r2SCAN+rVV10 gives V$_{3}$S$_{5}$Se (space group Cm, monoclinic) a V/N of 17.5 Å³ per atom.
GGA-PBEsol gives KRbSnCl$_{6}$ (space group P3m1, trigonal) an electron band mass of 0.59 m0.
HSE06 gives W$_{2}$InGaO$_{8}$ (space group Imm2, orthorhombic) (at 1.5 GPa) a DOS near E$_{F}$ (about ±0.4 eV) of 0.300 states/eV per atom.
In the lab, PbO (P4/nmm) shows a smallest direct gap of 2.84 eV (300 K, optical absorption). LDA gives tetragonal plumbous oxide a calculated E$_{g}$ (direct) of 2.127 eV.
GGA-PBEsol gives AgTlTe (space group P4/nmm, tetragonal) (remark: doubtful) an ε$_{∞}$ (isotropic average) of 17.95 and a long-wavelength index of refraction (isotropic average) of 4.236.
r2SCAN+D3(BJ) predicts that LaAuSe2 (space group C2/m) has a static relative permittivity of 14.6.
SG4 predicts that CsCd$_{4}$P$_{2}$As (space group P4/mmm, tetragonal) has a C13 of 15.88 GPa, a C33 of 42.09 GPa, a C44 of 11.84 GPa, a Hill-averaged Poisson ratio of 0.267, a speed of sound (longitudinal, polycrystalline) of 3.093 km/s and an aggregate shear-wave velocity V$_{S}$ of 1.743 km/s.
r²SCAN gives CsMgSbBr$_{6}$ (space group P312, trigonal) a static relative permittivity of 9.2.
GGA-PBEsol predicts that In2P2S2Te5Se (space group P1) (remark: doubtful) has an ε$_{∞}$ (isotropic average) of 12.24 and a long-wavelength index of refraction (isotropic average) of 3.499.
PET-OMat-S (machine-learned potential) predicts that Al6P5Sb (space group P3m1) has a bulk modulus of 73 GPa.
rVV10 gives Cd$_{2}$MnI$_{5}$Cl (space group Cm, monoclinic) (under uniaxial strain of -1.5% in the [100] direction) (remark: without LO-TO splitting) a highest optical phonon frequency at Γ of 195 1/cm.
In the lab, AgAlO2 (β, cristobalite type) shows a band gap of 2.83 eV. DSH gives AgAlO2 (space group P63/mmc) a calculated band-gap energy of 3.51 eV.
rev-vdW-DF2 predicts that Ti$_{2}$MoWS$_{2}$Te$_{6}$ (space group Cm, monoclinic) (remark: doubtful: it includes the strain energy of another functional's geometry) has an enthalpy of mixing ΔH$_{mix}$ from the P3m1 end members TiMoSTe$_{3}$ and TiWSTe$_{3}$ of -0.566 meV per atom.
r²SCAN gives Ti3Ir2ZnGa2Al (space group Amm2) a DOS near E$_{F}$ (about ±0.2 eV) of 0.716 states/eV per atom.
r²SCAN gives Na$_{2}$LiInCl$_{6}$ (space group R3, rhombohedral) a density of 2.510 g/cm3, a mean nearest-neighbour distance of 2.564 Å, an a-axis lattice constant of 6.606 Å, a c-axis lattice parameter of 19.98 Å and an avg. distance from Cl to its 4 NNs of 2.687 Å.
LAK predicts that MgZnCdHgSe$_{4}$ (space group I$\bar{4}$, tetragonal) (remark: doubtful: it includes the strain energy of another functional's geometry) has a formation enthalpy of -0.79 eV/atom.
GFN1-xTB (tight binding) predicts that InAl$_{4}$P$_{3}$As$_{2}$ (space group R3m, rhombohedral) has a C44 of 22.01 GPa, a Hill-averaged Poisson ratio of 0.321, a Vickers hardness H$_{V}$ from an empirical formula of 4.116 GPa, a speed of sound (longitudinal, polycrystalline) of 5.479 km/s, an aggregate shear-wave velocity V$_{S}$ of 2.814 km/s and a Debye temperature (elastic) of 332.6 K.
In experiments on unstrained CaAuSb (P63/mmc), the volume is 23.85 Å³/atom (diffraction). r²SCAN gives CaAuSb (space group P63mc) (+1.2% uniaxial strain along [1-100]) a V/N of 25.2 Å³ per atom.
PET-MAD-S 1.6 (machine-learned potential) gives Li$_{5}$AgH$_{4}$At$_{2}$ (space group C222, orthorhombic) a lowest ω$_{opt}$(Γ) (< 0 if imaginary) of -149.9 1/cm.
evGW0@PBEsol gives CsZnBiF$_{6}$ (space group P312, trigonal) (ε$_{biax}$ = -1% in the (10$\bar{1}$0) plane) a calculated E$_{g}$ (direct) of 8.071 eV.
GW (G0W0 from r2SCAN) predicts that In$_{2}$AlAs$_{3}$ (space group P6$_{3}$mc, hexagonal) has a calculated band-gap energy of 1.07 eV.
GGA-PBEsol gives LaLuCu2O2Se2 (space group P4mm) (+1% biaxial strain in the (100) plane) (remark: without LO-TO splitting) a highest optical phonon frequency at Γ of 488 1/cm.
GGA-PBEsol gives Ta$_{5}$W (space group C2/m, monoclinic) a V/N of 17.3 Å³ per atom.
rVV10 gives HfZrTi$_{2}$S$_{8}$ (space group P3m1, trigonal) a V/N of 21.3 Å³ per atom.